At the DFT (PBEsol) level, ordered Ta₀.₆Nb₀.₄Si (space group Immm) shows an average volume per atom of 16.6 Å³/atom. At the DFT (PBE) level, NiCu3 (space group Pmmm) shows an average volume per atom of 11.6 Å³/atom. At the SevenNet-0 (machine-learned potential) level, rock-salt SrS (space group Fm-3m) shows an average volume per atom of 27.9 Å³/atom. As measured, it has a volume of 27.27 Å³/atom (diffraction). At the DFT-LDA level, In₄Ga₂As₃Sb₃ (space group C2) shows an average volume per atom of 28.5 Å³/atom. At the revPBE+D3(BJ) level, fluorite-type LaH₂ shows an average volume per atom of 14.5 Å³/atom. In the lab, LaH2 (Fm-3m) shows a volume of 15.17 Å³/atom (diffraction). According to MACE-MPA-0 (machine-learned potential), chalcopyrite MgSiN₂ (space group I-42d) has an average volume per atom of 10.8 Å³/atom. According to vdW-DF-cx, SnSi₂ (space group I4/mmm) has an average volume per atom of 19.6 Å³/atom. At the PET-MAD-S 1.6 (machine-learned potential) level, Al₆P₃SbAs₂ (space group Pm) shows an average volume per atom of 22.7 Å³/atom.